Simulation summary

At the DFT-PBEsol level, the Ir-Pt-Ga compound IrPt12Ga3 in P4/mmm shows a volumetric mass density of 19.24 g/cm^3, an average nearest-neighbor distance of 2.740 Å, a length of lattice vector a of 3.902 Å, a lattice parameter c of 15.54 Å and a ⟨d⟩ from the Pt site to its 12 NNs of 2.756 Å.

According to hybrid DFT (HSE06), Be3Cd5S7Te in Cm has a volumetric mass density of 4.507 g/cm^3, an average nearest-neighbor distance of 2.273 Å, a length of lattice vector a of 13.85 Å, a unit cell dimension b of 7.815 Å, a lattice parameter c of 6.408 Å and a lattice angle β of the conventional cell of 90.59 deg.

According to r2SCAN+D3(BJ), Pd3SeS5 in R3 has a volumetric mass density of 5.796 g/cm^3, an average nearest-neighbor distance of 2.405 Å, a length of lattice vector a of 6.209 Å, a lattice parameter c of 14.38 Å and a ⟨d⟩ from the Pd site to its 6 NNs of 2.413 Å.

At the DFT (r2SCAN) level, the Yb-Pt compound YbPt in Pm-3m ((111)-plane biaxial strain: -1.2%) shows a volumetric mass density of 15.20 g/cm^3.

According to DFT (r2SCAN), the Ti-Fe-In-Ga compound Ti8Fe2InGa5 in I4/mmm has a volumetric mass density of 6.508 g/cm^3, an average nearest-neighbor distance of 2.683 Å, a length of lattice vector a of 4.044 Å, a lattice parameter c of 29.89 Å and a mean distance between the Ti site and its first-shell neighbors of 2.877 Å.

At the DFT-PBEsol level, the barium strontium tin sulfide Ba2Sr2SnS5 in P1 (P1 chemical order, 44% hetero-pairs) shows a volumetric mass density of 4.268 g/cm^3, an average nearest-neighbor distance of 2.911 Å, a length of lattice vector a of 7.453 Å, a unit cell dimension b of 7.459 Å and a lattice parameter c of 11.42 Å.

According to DFT-PBEsol, the Co-Ag-Cu-Au compound Co3AgCu2Au2 in R3m has a volumetric mass density of 12.58 g/cm^3, an average nearest-neighbor distance of 2.484 Å, a length of lattice vector a of 4.220 Å, a lattice parameter c of 20.69 Å and a mean distance between the Co site and its first-shell neighbors of 2.701 Å.

At the DFT (r2SCAN) level, B2 HfRu in Pm-3m shows a volumetric mass density of 13.84 g/cm^3, an average nearest-neighbor distance of 2.793 Å, a length of lattice vector a of 3.225 Å and a ⟨d⟩ from the Hf site to its 8 NNs of 2.793 Å. In experiments on HfRu (Pm-3m), a = 3.225 Å (diffraction).

According to DFT (r2SCAN), pyrochlore TaKO3 has a volumetric mass density of 5.989 g/cm^3, an average nearest-neighbor distance of 2.137 Å, a length of lattice vector a of 10.59 Å and a ⟨d⟩ from the K site to its 6 NNs of 2.722 Å. In the lab, TaKO3 (cubic, Pm-3m) shows a density of 7.015 g/cm³ (single crystal).

At the DFT-PBEsol level, CsFeSb in P4/nmm (at 4 GPa) shows a volumetric mass density of 6.742 g/cm^3, an average nearest-neighbor distance of 2.832 Å, a minimum distance from Cs to its nearest neighbors of 3.471 Å, a d_max from Cs to its first coordination shell of 3.471 Å and a relative volume change of -30.14 %.

At the DFT (r2SCAN) level, Sc3Pd2Sn4 in P-6 shows a volumetric mass density of 7.143 g/cm^3, an average nearest-neighbor distance of 2.790 Å, a length of lattice vector a of 7.307 Å, a lattice parameter c of 4.135 Å and a mean distance between the Sn site and its first-shell neighbors of 2.893 Å.

At the DFT (r2SCAN) level, Nb2Cr3 in I4/mmm shows a volumetric mass density of 8.115 g/cm^3, an average nearest-neighbor distance of 2.581 Å, a length of lattice vector a of 3.022 Å, a lattice parameter c of 15.32 Å and a ⟨d⟩ from the Nb site to its 14 NNs of 2.816 Å.

According to DFT (r2SCAN), the tantalum niobium molybdenum phosphide Ta2Nb2MoP5 in P-6m2 (P-6m2 chemical order, 20% hetero-pairs) has a volumetric mass density of 8.510 g/cm^3, an average nearest-neighbor distance of 2.513 Å, a length of lattice vector a of 3.308 Å and a lattice parameter c of 32.89 Å.

According to hybrid DFT (HSE06), Ge2Bi2Te5 in P1 (P1 chemical order, 56% hetero-pairs) has a volumetric mass density of 6.658 g/cm^3, an average nearest-neighbor distance of 2.839 Å, a length of lattice vector a of 7.537 Å, a unit cell dimension b of 7.619 Å and a lattice parameter c of 11.52 Å. Measurements on Ge2Bi2Te5 (trigonal, P-3m1) find a density of 7.244 g/cm³ (calculated from lattice parameters).

At the DFT (r2SCAN) level, the Ru-Al-Ga compound Ru6Al5Ga3 in Pm shows a volumetric mass density of 7.636 g/cm^3, an average nearest-neighbor distance of 2.514 Å, a length of lattice vector a of 7.182 Å, a unit cell dimension b of 4.201 Å, a lattice parameter c of 7.278 Å and a lattice angle β of the conventional cell of 109.7 deg.

According to DFT-PBEsol, CuZr in Cmcm has a volumetric mass density of 7.587 g/cm^3, an average nearest-neighbor distance of 2.617 Å, a length of lattice vector a of 3.193 Å, a unit cell dimension b of 10.40 Å, a lattice parameter c of 4.082 Å and a shortest interatomic distance involving Cu of 2.505 Å. In experiments on CuZr (amorphous, metallic glass), the density is 7.33 g/cm³.

At the DFT (r2SCAN) level, the hafnium molybdenum nitride HfMo2N2 in Immm shows a volumetric mass density of 11.07 g/cm^3, an average nearest-neighbor distance of 2.184 Å, a length of lattice vector a of 3.023 Å, a unit cell dimension b of 4.330 Å, a lattice parameter c of 9.134 Å and a ⟨d⟩ from the Mo site to its 4 NNs of 2.181 Å.

At the DFT (r2SCAN) level, SrHOI in C2/m shows a volumetric mass density of 4.005 g/cm^3, an average nearest-neighbor distance of 1.881 Å, a length of lattice vector a of 12.15 Å, a unit cell dimension b of 4.411 Å, a lattice parameter c of 7.548 Å and a lattice angle β of the conventional cell of 108.4 deg.

At the hybrid DFT (HSE06) level, Sc2TaNbN4O2 in Pm shows a volumetric mass density of 6.241 g/cm^3, an average nearest-neighbor distance of 1.989 Å, a length of lattice vector a of 5.703 Å, a unit cell dimension b of 3.402 Å, a lattice parameter c of 6.215 Å and a lattice angle β of the conventional cell of 94.45 deg.

At the HSE06+D3 level, C8H6ClN in P-1 shows a volumetric mass density of 1.361 g/cm^3, an average nearest-neighbor distance of 1.191 Å, a length of lattice vector a of 7.348 Å, a unit cell dimension b of 7.519 Å, a lattice parameter c of 8.129 Å and a mean distance between the Cl site and its first-shell neighbors of 1.710 Å.

According to DFT (r2SCAN), the zinc tin arsenide Zn2SnAs3 in Cm (Cm ordered phase) has a volumetric mass density of 5.437 g/cm^3, an average nearest-neighbor distance of 2.467 Å, a length of lattice vector a of 7.052 Å, a unit cell dimension b of 12.22 Å, a lattice parameter c of 7.123 Å and a lattice angle β of the conventional cell of 109.3 deg.

At the DFT (r2SCAN) level, the Hf-Pd-Ni compound Hf3PdNi2 in P4/mmm shows a volumetric mass density of 12.69 g/cm^3, an average nearest-neighbor distance of 2.762 Å, a length of lattice vector a of 3.188 Å and a mean distance between the Hf site and its first-shell neighbors of 2.933 Å.

At the DFT (r2SCAN) level, PdCo4Ag in F-43m shows a volumetric mass density of 9.725 g/cm^3, an average nearest-neighbor distance of 2.520 Å, a length of lattice vector a of 6.749 Å and a ⟨d⟩ from the Co site to its 6 NNs of 2.386 Å.

According to DFT (r2SCAN), the Au-Ag-Sn compound AuAg5Sn6 in P-3m1 has a volumetric mass density of 8.682 g/cm^3, an average nearest-neighbor distance of 2.827 Å, a length of lattice vector a of 4.371 Å, a lattice parameter c of 16.74 Å and a ⟨d⟩ from the Ag site to its 8 NNs of 2.865 Å.

At the HSE06+D3 level, C10Br8 in P21/c shows a volumetric mass density of 3.064 g/cm^3, an average nearest-neighbor distance of 1.605 Å, a length of lattice vector a of 11.65 Å, a unit cell dimension b of 6.438 Å, a lattice parameter c of 13.01 Å and a lattice angle β of the conventional cell of 122.5 deg.

At the hybrid DFT (HSE06) level, Ca2Cs2H2Cl3F in Cmme shows a volumetric mass density of 3.017 g/cm^3, an average nearest-neighbor distance of 2.662 Å, a length of lattice vector a of 10.40 Å, a unit cell dimension b of 11.09 Å and a lattice parameter c of 9.029 Å.

According to hybrid DFT (HSE06), HgMg3Se2Te2 in Amm2 has a volumetric mass density of 4.687 g/cm^3, an average nearest-neighbor distance of 2.657 Å, a length of lattice vector a of 4.432 Å, a unit cell dimension b of 8.830 Å, a lattice parameter c of 12.43 Å and a ⟨d⟩ from the Mg site to its 4 NNs of 2.689 Å.

According to DFT (r2SCAN), the Sc-Ag-Ni-Ga compound ScAgNiGa in P-3m1 has a volumetric mass density of 7.093 g/cm^3, an average nearest-neighbor distance of 2.539 Å, a length of lattice vector a of 4.239 Å, a lattice parameter c of 8.463 Å and a shortest interatomic distance involving Ag of 2.588 Å.

According to DFT-PBEsol, Li2MgCdN2 in R3m has a volumetric mass density of 4.388 g/cm^3, an average nearest-neighbor distance of 2.170 Å, a length of lattice vector a of 3.603 Å, a lattice parameter c of 18.04 Å and a ⟨d⟩ from the Cd site to its 10 NNs of 2.464 Å.

According to r2SCAN+D3(BJ), V2SnS5Te in P3m1 has a volumetric mass density of 4.622 g/cm^3, an average nearest-neighbor distance of 2.482 Å, a length of lattice vector a of 3.404 Å, a lattice parameter c of 18.21 Å and a ⟨d⟩ from the V site to its 6 NNs of 2.481 Å.

At the DFT (r2SCAN) level, the indium aluminum phosphide In7AlP8 in Amm2 shows a volumetric mass density of 4.473 g/cm^3, an average nearest-neighbor distance of 2.495 Å, a length of lattice vector a of 8.278 Å, a unit cell dimension b of 8.277 Å, a lattice parameter c of 11.69 Å and a ⟨d⟩ from the P site to its 4 NNs of 2.534 Å.

According to HSE06+D3, C16H12Se2 in P21/c has a volumetric mass density of 1.765 g/cm^3, an average nearest-neighbor distance of 1.199 Å, a length of lattice vector a of 13.92 Å, a unit cell dimension b of 7.033 Å, a lattice parameter c of 17.97 Å and a lattice angle β of the conventional cell of 129.2 deg.